First-principles data

PBE gives WPdSi in Pnma a unit cell dimension a of 6.517 Å, a lattice constant b of 3.641 Å, a unit-cell parameter c of 7.463 Å, a mass density of 11.94 g/cm^3, a mean distance to the closest neighbouring atom of 2.447 Å and a minimum first-shell distance around W of 2.631 Å.

PBE predicts that Ge2SiC in Pmm2 (+1% uniaxial strain along [010]) has a unit cell dimension a of 3.208 Å, a lattice constant b of 3.848 Å, a unit-cell parameter c of 5.323 Å, a mass density of 4.684 g/cm^3, a mean distance to the closest neighbouring atom of 2.086 Å and a minimum first-shell distance around Ge of 2.139 Å.

PBEsol predicts that Bi in P4/nmm (at 1 GPa) has a unit cell dimension a of 4.504 Å, a unit-cell parameter c of 3.216 Å, a mass density of 10.64 g/cm^3, a mean distance to the closest neighbouring atom of 3.204 Å, a minimum first-shell distance around Bi of 3.204 Å and a longest Bi–X distance (X = first-shell neighbor) of 3.216 Å. As measured, Bi (trigonal, R-3m) at ambient pressure has a density of 9.75 g/cm³ (298 K).

PBEsol predicts that Ta2Nb2WC5 in R-3m (+2% biaxial strain in the (0001) plane) has a unit cell dimension a of 3.192 Å, a unit-cell parameter c of 37.67 Å, a mass density of 11.87 g/cm^3, a mean distance to the closest neighbouring atom of 2.221 Å, a minimum first-shell distance around Nb of 2.231 Å and a longest Nb–X distance (X = first-shell neighbor) of 2.257 Å.

LDA predicts that Zr3SiO8 in P4/mmm (at 4.5 GPa) has a unit cell dimension a of 3.445 Å, a unit-cell parameter c of 9.817 Å, a mass density of 6.124 g/cm^3, a mean distance to the closest neighbouring atom of 2.100 Å and an average distance from the Si site to its 8 nearest neighbors of 2.055 Å.

PBE+U gives AgCoGaF6 in P321 a unit cell dimension a of 9.197 Å and a unit-cell parameter c of 4.927 Å.

PBE predicts that Fe2CoNi in Cm (at 2.5 GPa) has a unit cell dimension a of 8.355 Å, a lattice constant b of 2.493 Å, a unit-cell parameter c of 4.360 Å, a mass density of 8.502 g/cm^3, a mean distance to the closest neighbouring atom of 2.472 Å and a minimum first-shell distance around Ni of 2.485 Å.

PBEsol gives AgLiCl2 in R-3m (+0.5% uniaxial strain along [0001]) a unit cell dimension a of 3.717 Å, a unit-cell parameter c of 18.57 Å, a mass density of 4.164 g/cm^3, a mean distance to the closest neighbouring atom of 2.611 Å, a minimum first-shell distance around Ag of 2.721 Å and a longest Ag–X distance (X = first-shell neighbor) of 2.721 Å.

LDA predicts that Cd6ZnS7 in I-4m2 has a unit cell dimension a of 4.023 Å, a unit-cell parameter c of 40.16 Å, a mass density of 4.926 g/cm^3, a mean distance to the closest neighbouring atom of 2.460 Å, a minimum first-shell distance around Cd of 2.494 Å and a longest Cd–X distance (X = first-shell neighbor) of 2.497 Å.

PBEsol gives MgZnTe2 in R3m (at 0.5 GPa) a unit cell dimension a of 4.387 Å, a unit-cell parameter c of 21.74 Å, a mass density of 4.742 g/cm^3, a mean distance to the closest neighbouring atom of 2.661 Å, a minimum first-shell distance around Mg of 2.732 Å and a longest Mg–X distance (X = first-shell neighbor) of 2.778 Å.

PBEsol gives SrIn2P2 in P63/mmc (-3% uniaxial strain along [0001]) a unit cell dimension a of 4.123 Å, a unit-cell parameter c of 17.21 Å, a mass density of 4.971 g/cm^3, a mean distance to the closest neighbouring atom of 2.697 Å, a minimum first-shell distance around Sr of 3.015 Å and a longest Sr–X distance (X = first-shell neighbor) of 3.015 Å. In the lab, unstrained SrIn2P2 (hexagonal layered, P63/mmc) shows a = 4.095, c = 17.812 Å (single crystal, quoted from earlier crystal growth work).

PBEsol gives Sc2InAlN4 in R-3m (+1.2% biaxial strain in the (0001) plane) a unit cell dimension a of 3.182 Å, a unit-cell parameter c of 30.19 Å, a mass density of 5.414 g/cm^3, a mean distance to the closest neighbouring atom of 2.204 Å, a minimum first-shell distance around N of 2.152 Å and a longest N–X distance (X = first-shell neighbor) of 2.298 Å.

PBE predicts that Fe5B2Si in I4/mcm (-1.6% biaxial strain in the (001) plane) has a unit cell dimension a of 5.419 Å, a unit-cell parameter c of 10.47 Å, a mass density of 7.104 g/cm^3, a mean distance to the closest neighbouring atom of 2.088 Å, a minimum first-shell distance around Si of 2.342 Å and a longest Si–X distance (X = first-shell neighbor) of 2.618 Å. When unstrained Fe5B2Si (tetragonal Cr5B3 type, I4/mcm) is measured, a = 5.551, c = 10.336 Å (300 K, powder XRD).

r2SCAN gives 4H-ZnS in P63mc (+1.5% biaxial strain in the (0001) plane) a unit cell dimension a of 3.865 Å, a unit-cell parameter c of 12.36 Å, a mass density of 4.048 g/cm^3, a mean distance to the closest neighbouring atom of 2.339 Å, a minimum first-shell distance around Zn of 2.337 Å and a longest Zn–X distance (X = first-shell neighbor) of 2.355 Å. Experimentally, unstrained ZnS (4H, P63mc) has a = 3.814, c = 12.46 Å. Experimentally, unstrained ZnS (wurtzite, P63mc) has a density of 4 g/cm³ (293 to 298 K).

PBEsol gives CrCdSTe in P3m1 a unit cell dimension a of 3.811 Å, a unit-cell parameter c of 6.703 Å, a mass density of 6.382 g/cm^3, a mean distance to the closest neighbouring atom of 2.634 Å, a minimum first-shell distance around Te of 2.727 Å and a longest Te–X distance (X = first-shell neighbor) of 3.067 Å.

PBE gives CdZnO2 in P3m1 (+1% biaxial strain in the (0001) plane) a unit cell dimension a of 3.465 Å, a unit-cell parameter c of 5.624 Å, a mass density of 5.958 g/cm^3, a mean distance to the closest neighbouring atom of 2.050 Å, a minimum first-shell distance around Zn of 1.971 Å and a longest Zn–X distance (X = first-shell neighbor) of 2.076 Å.

PBE predicts that Y2Fe15Al2 in R-3m has a unit cell dimension a of 8.357 Å and a unit-cell parameter c of 12.54 Å.

PBE+U gives Eu2Ir3Al9 in Cmcm a unit cell dimension a of 13.09 Å, a lattice constant b of 7.692 Å and a unit-cell parameter c of 9.767 Å.

PBE predicts that V4CoP in P4/mcc has a unit cell dimension a of 5.687 Å and a unit-cell parameter c of 4.712 Å.

PBE predicts that La2Cu9Ni3As7 in P-6 has a unit cell dimension a of 9.785 Å and a unit-cell parameter c of 4.038 Å.

PBEsol gives MnCoAsBr in P3m1 (at 4 GPa) a unit cell dimension a of 3.414 Å, a unit-cell parameter c of 6.076 Å, a mass density of 7.274 g/cm^3 and a mean distance to the closest neighbouring atom of 2.406 Å.

PBE predicts that In3AlNSb3 in Pmm2 (+1% biaxial strain in the (001) plane) has a unit cell dimension a of 4.347 Å, a lattice constant b of 4.400 Å, a unit-cell parameter c of 12.12 Å, a mass density of 5.375 g/cm^3, a mean distance to the closest neighbouring atom of 2.595 Å and a minimum first-shell distance around In of 2.372 Å.

PBEsol predicts that HfTaN2 in P-6m2 (+1.5% uniaxial strain along [0001]) has a unit cell dimension a of 3.007 Å, a unit-cell parameter c of 5.590 Å, a mass density of 14.70 g/cm^3, a mean distance to the closest neighbouring atom of 2.214 Å, a minimum first-shell distance around N of 2.199 Å and a longest N–X distance (X = first-shell neighbor) of 2.259 Å.

PBEsol predicts that NbVN2 in Pmm2 has a unit cell dimension a of 2.750 Å, a lattice constant b of 2.838 Å, a unit-cell parameter c of 4.893 Å, a mass density of 7.473 g/cm^3, a mean distance to the closest neighbouring atom of 2.113 Å and a minimum first-shell distance around N of 2.085 Å.

LDA predicts that Co2Pd in P-3m1 (-0.75% biaxial strain in the (0001) plane) has a unit cell dimension a of 2.545 Å, a unit-cell parameter c of 6.173 Å, a mass density of 10.76 g/cm^3, a mean distance to the closest neighbouring atom of 2.425 Å, a minimum first-shell distance around Pd of 2.545 Å and a longest Pd–X distance (X = first-shell neighbor) of 2.612 Å.

PBEsol predicts that a 2D sheet of SnPt2Se6 has a unit cell dimension a of 3.738 Å, a lattice constant b of 19.31 Å, a mean distance to the closest neighbouring atom of 2.519 Å, a thickness between the outermost atoms of 3.014 Å, a minimum first-shell distance around Se of 2.492 Å and a longest Se–X distance (X = first-shell neighbor) of 2.700 Å.

PBE predicts that V2CN in P4/mmm (-0.8% biaxial strain in the (110) plane) has a unit cell dimension a of 2.919 Å, a unit-cell parameter c of 4.107 Å, a mass density of 6.071 g/cm^3, a mean distance to the closest neighbouring atom of 2.052 Å, a minimum first-shell distance around N of 2.052 Å and a longest N–X distance (X = first-shell neighbor) of 2.076 Å.

PBEsol predicts that Pt2Pd2GeSi3 in Pm has a unit cell dimension a of 5.619 Å, a lattice constant b of 3.561 Å, a unit-cell parameter c of 6.041 Å, a mass density of 10.44 g/cm^3, a mean distance to the closest neighbouring atom of 2.441 Å and a lattice parameter β (conventional cell) of 90.03 deg.

PBE+D3(BJ) gives InGa7Se8 in P3m1 (-1.5% biaxial strain in the (0001) plane) a unit cell dimension a of 3.750 Å, a unit-cell parameter c of 32.23 Å, a mass density of 5.222 g/cm^3, a mean distance to the closest neighbouring atom of 2.478 Å, a minimum first-shell distance around Se of 2.468 Å and a longest Se–X distance (X = first-shell neighbor) of 2.603 Å.

rev-vdW-DF2 predicts that CuGeO2 in P4/nmm has a unit cell dimension a of 3.743 Å, a unit-cell parameter c of 7.645 Å, a mass density of 5.213 g/cm^3 and a mean distance to the closest neighbouring atom of 1.968 Å.

PBE predicts that Hf2CN in R-3m has a unit cell dimension a of 3.248 Å, a unit-cell parameter c of 15.92 Å, a mass density of 13.11 g/cm^3 and a mean distance to the closest neighbouring atom of 2.291 Å.

rev-vdW-DF2 gives CaSnCl4 in P4/nmm (at 2 GPa) a unit cell dimension a of 5.214 Å, a unit-cell parameter c of 10.48 Å, a mass density of 3.506 g/cm^3, a mean distance to the closest neighbouring atom of 2.730 Å, a minimum first-shell distance around Ca of 2.866 Å and a longest Ca–X distance (X = first-shell neighbor) of 2.964 Å.